| crystal | symmetry | method | remark | result | observed |
|---|---|---|---|---|---|
| FrTl3Br8 | P-3m1 | r2SCAN+rVV10 shifted to the HSE06 gap | - | refractive index for 589 nm light polarised normal to the c axis 2.00; refractive index n_c at 589 nm 2.10 | - |
| ZrSnS4 | Pmn21 | r2SCAN+rVV10 | - | K_0 35 GPa | - |
| cubic IrCo8S8 | Fm-3m | r²SCAN | - | volume-normalised absorption cross-section of a small spherical particle in water over 400–700 nm 15 μm²/μm³; volume-normalised absorption cross-section of a small spherical particle in water over 700–1350 nm 4.6 μm²/μm³ | - |
| cubic BiAuCaBa | F-43m | r2SCAN+rVV10 | - | splitting of the top two valence bands 0.94 eV | - |
| tetragonal Ga2Cu4MgSc | P4/mmm | r²SCAN | metallic, and in good metals electrons carry most of the heat | B/G ratio 2.84; longitudinal wave velocity 4.90 km s⁻¹; transverse speed of sound 2.40 km s⁻¹; mean sound velocity v_m 2.69 km s⁻¹; Debye temperature 331 K; lower limit of lattice thermal conductivity 0.92 W/(m·K) | - |
| orthorhombic In2Ru2Y5 | Cmce | r²SCAN | - | spectral reflectance R(λ) at 450 nm 50 %; spectral reflectance R(λ) at 550 nm 54 %; spectral reflectance R(λ) at 633 nm 58 %; spectral reflectance R(λ) at 650 nm 59 % | - |
| orthorhombic V3SrO9 | C2221 | r²SCAN | - | rigidity modulus 11.3 GPa; elastic modulus (E) 29.9 GPa; lateral contraction ratio ν 0.33; crystallographic density D_x 2.89 g/cm³; incompressibility K 26.8 GPa; universal anisotropy factor A_U 2.9 | - |
| FeSe3O9 | Cc | r2SCAN+U | - | V_zz(Fe) 17.2 ×10²¹ V/m²; EFG asymmetry (Fe) 0.19 | - |
| monoclinic ScMn3Mg2S8 | C2/m | r²SCAN | - | density of states at the Fermi energy 0.19 per eV per atom | - |
| triclinic C17H12F4O | P-1 | r2SCAN with spin–orbit coupling | - | r2SCAN+SOC band gap 2.82 eV | - |
| monoclinic NpAgNa2Se4 | P2/m | r²SCAN | - | D(E_F) with spin-orbit interaction 0.35 per eV per atom | - |
| monoclinic C10H16Cl5Cu3N4Se2 | C2/c | r2SCAN+rVV10 | - | effective mass of conduction electrons along a direction inclined 14° to the reciprocal lattice vector a* 0.30 m_0; effective electron mass at 14° to the c direction 28 m_0 | - |
| tetragonal Al5AuLa | P4/mmm | r²SCAN | - | interband imaginary permittivity ε″ at 3 eV 17; interband imaginary permittivity ε″ at 5 eV 6.6 | - |
| LaCoGe3 | Cmmm | r²SCAN | - | magnitude of the Co quadrupole coupling constant 37.8 MHz; highest pure quadrupole resonance frequency of cobalt 8.07 MHz | - |
| Tl2TeBr2Cl4 | I4/m | r2SCAN+rVV10 | - | electron density-of-states effective mass 2.2 m_0; N_c at room temperature 8.4e+19 per cm³; energy separation to the next conduction band 0.53 eV; effective mass of holes 2.0 m_0; density of states effective mass of holes 2.1 m_0; VB effective density of states at room temperature 7.8e+19 per cm³ | - |
| CsCl-type PdMg | - | r²SCAN | - | cell volume per atom 15.7 Å^3/atom | volume = 15.78 Å³/atom (diffraction) |